Calculated properties

MACE-MPA-0 (machine-learned potential) run on NiPtFeMn (Pmm2, #25), -1.5% equibiaxial strain in (001) finished: atomic volume = 13.0 Å³/atom
TPSS run on cubic ZrSrO₃ finished: atomic volume = 14.4 Å³/atom; vs experiment: ZrSrO3 (Pnma): volume 13.79 Å³/atom (diffraction)
GFN1-xTB (tight binding) run on ordered Sn₀.₆Ge₀.₃Si₀.₁ (R3m, #160) finished: atomic volume = 29.5 Å³/atom
GGA-PBE run on TaZrF₆ (Fm3̄m, #225) finished: atomic volume = 18.2 Å³/atom
r²SCAN+rVV10 run on SnPdY (F4̄3m, #216) finished: atomic volume = 23.9 Å³/atom
GGA-PBEsol run on SnGe₂Se₃ (P3m1, #156) finished: atomic volume = 23.2 Å³/atom
DFT-LDA run on beta-Sn₃N₄ finished: atomic volume = 15.9 Å³/atom
GGA-PBEsol run on PdAg3Cu2Sn2 (Pm), +0.5% biaxial strain in the (100) plane finished: atomic volume = 16.4 Å³/atom
GGA-PBE run on Ni₃PdSi₄ (Pm, #6), +0.75% equibiaxial strain in (100) finished: atomic volume = 13.1 Å³/atom
GGA-PBEsol run on LiInSe2 (R-3m) finished: atomic volume = 21.1 Å³/atom
MACE-MPA-0 (machine-learned potential) run on LaCrTeO6 (P-31c), +2.25% uniaxial strain along [11-20] finished: atomic volume = 13.8 Å³/atom
GGA-PBEsol run on V2CO (R-3m), at 1.5 GPa finished: atomic volume = 9.0 Å³/atom
GGA-PBEsol run on MgNaRbF₄ (P4/mmm, #123) finished: atomic volume = 16.9 Å³/atom
PET-OMat-S (machine-learned potential) run on Pd₂Si (P6₃/mmc, #194), at 3 GPa finished: atomic volume = 14.2 Å³/atom; vs experiment: Pd2Si (P-62m) at ambient pressure: volume 13.94 Å³/atom (diffraction)
DFT-LDA run on rhombohedral Sb (R3̄m, #166), [11̄00] axis strained uniaxially by -2.25% finished: atomic volume = 28.7 Å³/atom; vs experiment: unstrained Sb (R-3m): volume 30.14 Å³/atom (diffraction)
EAM (force field) run on AlAg (P6̄m2, #187), -1% equibiaxial strain in (0001) (remark: doubtful: it relaxed to a cell whose proportions differ from the given one's by over 8%) finished: atomic volume = 16.7 Å³/atom; vs experiment: unstrained AlAg (R-3m): volume 17.18 Å³/atom (diffraction)
PET-OMat-S (machine-learned potential) run on GaInNAs (Pm, #6) finished: atomic volume = 19.4 Å³/atom
SevenNet-0 (machine-learned potential) run on hcp Ag (P6₃/mmc, #194), +0.75% equibiaxial strain in (112̄0) finished: atomic volume = 18.2 Å³/atom; vs experiment: unstrained Ag (P63/mmc): volume 17.81 Å³/atom (diffraction)
GGA-PBEsol run on NaVSe2 (R-3m) finished: atomic volume = 20.3 Å³/atom
GGA-PBE run on Co7Zn5BC2 (Pmma) finished: atomic volume = 10.4 Å³/atom
r²SCAN run on ordered PbS₀.₈Se₀.₂ (I4/mmm, #139), at 3 GPa finished: atomic volume = 25.8 Å³/atom
PBE+D3(BJ) run on NbWS₂Se₂ (P6̄m2, #187) finished: atomic volume = 19.2 Å³/atom
AM05+U run on Ti₂PbBaO₆ (Pmm2, #25) finished: atomic volume = 12.7 Å³/atom
GGA-PBEsol run on Mo3CrCN3 (Pm) finished: atomic volume = 9.5 Å³/atom
PBE+D3(BJ) run on TiS₂ (P6₃mc, #186) finished: atomic volume = 18.5 Å³/atom; vs experiment: TiS2 (C2/m): volume 39.12 Å³/atom (diffraction)
PW91 run on Al₂Ga (P3̄m1, #164) finished: atomic volume = 17.3 Å³/atom
MACE-MPA-0 (machine-learned potential) run on WN₂ (P6₃/mmc, #194) finished: atomic volume = 9.2 Å³/atom; vs experiment: WN2 (R-3m): volume 13.18 Å³/atom (diffraction)
GGA-PBEsol run on Ni3AgCuIn (P-6m2), at 2.5 GPa finished: atomic volume = 13.1 Å³/atom
PET-OMat-S (machine-learned potential) run on Ni₂CoFe (R3m, #160), at 1.5 GPa finished: atomic volume = 11.1 Å³/atom
SevenNet-0 (machine-learned potential) run on MoOSe (P4/nmm, #129) finished: atomic volume = 18.7 Å³/atom
MACE-MPA-0 (machine-learned potential) run on BiLaSr₂O₆ (P4/mmm, #123) finished: atomic volume = 17.4 Å³/atom
PET-MAD-S 1.6 (machine-learned potential) run on fluorite-type MgF2 (Fm-3m) finished: atomic volume = 9.9 Å³/atom; vs experiment: MgF2 (P42/mnm): volume 10.88 Å³/atom (diffraction)